Calculated properties

When a neutral vacant manganese site (Va_Mn) in Al₂Mn₂LaC (P4/mmm, tetragonal) (supercell size: 24 atoms) is calculated with LDA, the N(E) within ~0.4 eV of EF is 0.607 states/eV per atom, the spin polarisation of the electronic states near the Fermi level is -29.74 %, the total spin moment ms of the cell is 8.513 Bohr magnetons and the largest local spin magnetic moment μ_spin is 2.318 Bohr magnetons.
We ran PBEsol on Ni₂Cu₂AgCa (Imm2, orthorhombic) and found that its N(E) within ~0.4 eV of EF is 0.767 states/eV per atom, its Voigt–Reuss–Hill shear modulus is 55.52 GPa, its isotropic Young's modulus in the Voigt–Reuss–Hill (VRH) scheme is 144.5 GPa, its mixing enthalpy with respect to F4̄3m CaAgCu₄ and F4̄3m CaAgNi₄ is -5.783 meV atom⁻¹, its νH is 0.301 and its polycrystalline longitudinal sound velocity is 5.021 km/s.
When Fe₃Ti₃As₂P (P6̄, hexagonal) is calculated with r2SCAN, the N(E) within ~0.4 eV of EF is 0.699 states/eV per atom and the mixing enthalpy with respect to P6̄2m TiFeP and P6̄2m TiFeAs is 1.957 meV atom⁻¹.
We ran SCAN+rVV10 on I substituting for Se in NpSbSe (P4/nmm) (1 in 8) and found that its N(E) within ~0.4 eV of EF is 2.166 states/eV per atom, its spin polarisation of the electronic states near the Fermi level is 93.30 %, its total spin moment ms of the cell is 31.72 Bohr magnetons and its largest local spin magnetic moment μ_spin is 4.047 Bohr magnetons.
When neutral antisite calcium on the lanthanum sublattice (Ca_La) in Co₄LaCa (F4̄3m, cubic) (supercell size: 24 atoms) is calculated with HSE06 (remark: doubtful: the cells may be in different spin or electronic states, so their differences needn't come from the stated change), the N(E) within ~0.4 eV of EF is 0.382 states/eV per atom, the spin polarisation of the electronic states near the Fermi level is -29.31 %, the total spin moment ms of the cell is 21.22 Bohr magnetons and the largest local spin magnetic moment μ_spin is 1.792 Bohr magnetons.
We ran HSE06 on SnGaBaSb₃ (P2₁/m, monoclinic) and found that its N(E) within ~0.4 eV of EF is 0.135 states/eV per atom.
We ran vdW-DF2 on scandium incorporated on the niobium sublattice (Sc_Nb) in Ir₂Nb₂Ca (I4/mmm, tetragonal) (1-in-10 replacement) and found that its N(E) within ~0.4 eV of EF is 0.594 states/eV per atom.
We ran r2SCAN+SOC on silicon incorporated on the aluminum sublattice (Si_Al) (4-fold site) in SnAl₅Sr₂Ba₃ (P6̄m2, hexagonal) (1-in-20 replacement) and found that its N(E) within ~0.4 eV of EF is 0.368 states/eV per atom.
When Co₂B (dicobalt boride) (I4/mcm, tetragonal) is calculated with LDA, the N(E) within ~0.4 eV of EF is 1.091 states/eV per atom, the spin polarisation of the electronic states near the Fermi level is -47.54 % and the largest local spin magnetic moment μ_spin is 0.919 Bohr magnetons. In the lab, it shows an ordered moment of 0.81 μB (single crystal, for Co, magnetometry).
When lead incorporated on the aluminum sublattice (Pb_Al) (site 1 of 3) in Al₅W (P6₃22, hexagonal) (1-in-40 replacement) is calculated with LDA, the N(E) within ~0.4 eV of EF is 0.205 states/eV per atom.
When a neutral C interstitial in Y4GeBiSe2 (P2/m) (32-atom cell) is calculated with PBEsol, the N(E) within ~0.4 eV of EF is 0.305 states/eV per atom.
We ran r2SCAN on cobalt incorporated on the iron sublattice (Co_Fe) (site 2 of 2) in Al₄Fe₃Mn (P4/mmm, tetragonal) (1-in-12 replacement) (remark: doubtful: the cells may be in different spin or electronic states, so their differences needn't come from the stated change) and found that its N(E) within ~0.4 eV of EF is 0.637 states/eV per atom, its spin polarisation of the electronic states near the Fermi level is -33.92 %, its total spin moment ms of the cell is 20.24 Bohr magnetons and its largest local spin magnetic moment μ_spin is 3.072 Bohr magnetons.
We ran PBEsol on Ru₆TaTi₅ (Immm, orthorhombic) and found that its N(E) within ~0.4 eV of EF is 0.451 states/eV per atom, its Voigt–Reuss–Hill shear modulus is 117.5 GPa, its isotropic Young's modulus in the Voigt–Reuss–Hill (VRH) scheme is 303.5 GPa, its νH is 0.291, its polycrystalline longitudinal sound velocity is 6.350 km/s and its polycrystalline shear wave velocity is 3.447 km/s.
We ran PBEsol+SOC on a neutral Cu vacancy in UCu2As2 (P-3m1) (30-atom cell) and found that its N(E) within ~0.4 eV of EF is 0.982 states/eV per atom, its total spin moment ms of the cell is 9.433 Bohr magnetons, its largest local spin magnetic moment μ_spin is 1.612 Bohr magnetons and its maximum on-site orbital magnetic moment (absolute value) is 2.222 Bohr magnetons.
We ran r2SCAN+SOC on strontium incorporated on the uranium sublattice (Sr_U) in USi₃ (uranium trisilicide) (Pm3̄m, cubic) (1-in-8 replacement) and found that its N(E) within ~0.4 eV of EF is 0.764 states/eV per atom.
When Ni₄SrO₈ (R3̄m, rhombohedral) is calculated with PBEsol (remark: doubtful: the cell's symmetry or starting geometry may have kept it from a lower structure), the N(E) within ~0.4 eV of EF is 0.647 states/eV per atom and the largest local spin magnetic moment μ_spin is 0.993 Bohr magnetons.
We ran r2SCAN on gallium incorporated on the germanium sublattice (Ga_Ge) (4-fold site) in IrBaGe₃ (I4mm, tetragonal) (1-in-15 replacement) and found that its N(E) within ~0.4 eV of EF is 0.424 states/eV per atom.
When P substituting for O in Mg2VO4 (Fd-3m) (1 in 16) is calculated with HSE06, the N(E) within ~0.4 eV of EF is 0.001 states/eV per atom, the total spin moment ms of the cell is 3 Bohr magnetons and the largest local spin magnetic moment μ_spin is 0.840 Bohr magnetons.
We ran vdW-DF2 on carbon incorporated on the selenium sublattice (C_Se) in Zr₃Se₂ (I4/mmm, tetragonal) (x_C = 10%) and found that its N(E) within ~0.4 eV of EF is 0.663 states/eV per atom.
We ran r2SCAN on LaY3Au2 (P4/mmm) and found that its N(E) within ~0.4 eV of EF is 0.953 states/eV per atom, its Voigt–Reuss–Hill shear modulus is 27.18 GPa, its isotropic Young's modulus in the Voigt–Reuss–Hill (VRH) scheme is 69.80 GPa, its second-order elastic constant C11 is 98.61 GPa, its second-order elastic constant C12 is 37.84 GPa and its second-order elastic constant C13 is 35.36 GPa.
We ran HSE06 on neutral interstitial platinum (Ptᵢ) in Pt₅ZrAs (P4/mmm, tetragonal) (supercell size: 28 atoms) and found that its N(E) within ~0.4 eV of EF is 0.293 states/eV per atom.
When neutral antisite magnesium on the tin sublattice (Mg_Sn) (site 2 of 4) in Sn₉La₂Mg (P4/mmm, tetragonal) (supercell size: 24 atoms) is calculated with HSE06, the N(E) within ~0.4 eV of EF is 0.444 states/eV per atom.
When neutral antisite zirconium on the aluminum sublattice (Zr_Al) in Al₄Ta₂Zr (I4/mmm, tetragonal) (supercell size: 28 atoms) is calculated with BLYP, the N(E) within ~0.4 eV of EF is 0.545 states/eV per atom.
We ran LDA on beryllium incorporated on the ruthenium sublattice (Be_Ru) in orthorhombic ruthenium diboride (1-in-8 replacement) and found that its N(E) within ~0.4 eV of EF is 0.254 states/eV per atom.
We ran LDA on ZrGe (Pnma) and found that its N(E) within ~0.4 eV of EF is 0.323 states/eV per atom.
We ran PBEsol on a neutral carbon interstitial defect (Cᵢ) in W₃VN₄ (Pmm2, orthorhombic) (supercell size: 32 atoms) and found that its N(E) within ~0.4 eV of EF is 0.433 states/eV per atom.
When rock-salt indium phosphide (Fm3̄m, cubic) is calculated with LDA, the N(E) within ~0.4 eV of EF is 0.471 states/eV per atom.
When CuRu₅W₂ (Amm2, orthorhombic) is calculated with r2SCAN+SOC, the N(E) within ~0.4 eV of EF is 0.727 states/eV per atom.
We ran r2SCAN on a neutral vacant nickel site (Va_Ni) in NiFeSr₂O₆ (Fm3̄m, cubic) (supercell size: 40 atoms) and found that its N(E) within ~0.4 eV of EF is 0.546 states/eV per atom, its total spin moment ms of the cell is 18.12 Bohr magnetons and its largest local spin magnetic moment μ_spin is 2.903 Bohr magnetons.
When RuSrP (P4/nmm, tetragonal) is calculated with optB88-vdW, the N(E) within ~0.4 eV of EF is 0.553 states/eV per atom.
We ran PBEsol on Hg₂Ca₃As₂P₂ (Cm, monoclinic) and found that its N(E) within ~0.4 eV of EF is 0.125 states/eV per atom and its mixing enthalpy with respect to C2/m Ca₃Hg₂As₄ and C2/m Ca₃Hg₂P₄ is 8.694 meV atom⁻¹.
We ran vdW-DF3-opt1 on Nb substituting for Bi in La2BiO2 (I4/mmm) (1 in 5) and found that its N(E) within ~0.4 eV of EF is 0.386 states/eV per atom.